PbC [P63/mmc] by LDA → average volume per atom 16.1 A^3/atom
Pt2AuAg [P2/m] by PBEsol → lattice parameter along the a axis 4.833 Å, b 2.785 Å, unit cell dimension c 4.953 Å, calculated density 18.33 g/cm3, mean nearest-neighbour distance 2.785 Å, cell angle beta (conventional cell) 109.2 deg
HfSSe [P3m1], (0001)-plane biaxial strain: +1.5%, cell clamped out of plane by PBE+D3(BJ) → lowest optical-branch frequency at the BZ center (negative for an imaginary mode) 110.3 1/cm
Sb2STe2, sheet by r2SCAN (remark: doubtful) → harmonic average of the effective mass of holes over crystal directions 3.575 m0
alpha-quartz SiO2 [P3121] by revPBE+D3(BJ) (remark: doubtful: it includes the strain energy of another functional's geometry) → ΔE (vs. P41212 phase) -25.49 meV/atom
HgTe [F-43m] by PBE (remark: without LO-TO splitting) → maximum zone-center phonon frequency (no LO-TO splitting) 98 1/cm [experimental value: HgTe (zinc blende, F-43m): highest zone-centre phonon = 116 cm⁻¹ (film, 1.5 K, resonant Raman scattering)]
ordered PdTe0.5Se0.5 [P-6m2] by r2SCAN+rVV10 → density of states within about 0.4 eV of the Fermi energy 0.728 states/eV per atom
Cs2Au4CdS4 [Ibam] by PET-MAD-S 1.6 (machine-learned potential) → shear modulus (VRH average) 9.02 GPa, VRH Young's modulus 24.53 GPa, Voigt-Reuss-Hill Poisson ratio ν_VRH 0.360, polycrystalline longitudinal elastic wave velocity vl 2.430 km/s, transverse acoustic velocity vT in polycrystalline form 1.137 km/s, Debye temperature (elastic) 125.5 K
Hf2ZrS6 [P-3m1], [11-20], [1-100] shear strain component = +3% by LDA → calculated direct gap Eg,dir 1.206 eV
Ti5MoN6 [C2/m], uniaxial strain ε = -2.4% along [001] by GFN1-xTB (tight binding) → strain energy 2.741 meV/atom, uniaxial tensile stress (negative in compression) -4.344 GPa
ordered W0.5Mo0.5S2 [P-6m2] by rev-vdW-DF2 (remark: without LO-TO splitting) → maximum zone-center phonon frequency (no LO-TO splitting) 460 1/cm
L10 NiFe, [110], [001] shear strain component = +1.8% by r2SCAN → density of states within about 0.2 eV of the Fermi energy 0.591 states/eV per atom, Fermi velocity averaged over the Fermi surface 5.288 10⁵ m/s, DOS spin polarization near EF -56.73 %, maximum local spin moment 2.910 Bohr magnetons, strain energy 1.262 meV/atom, τ 2.096 GPa [experimental value: unstrained Fe0.5Ni0.5 (alloy, Fm-3m): ordered moment = 2.6 μB (for Fe, neutron diffraction and magnetometry)]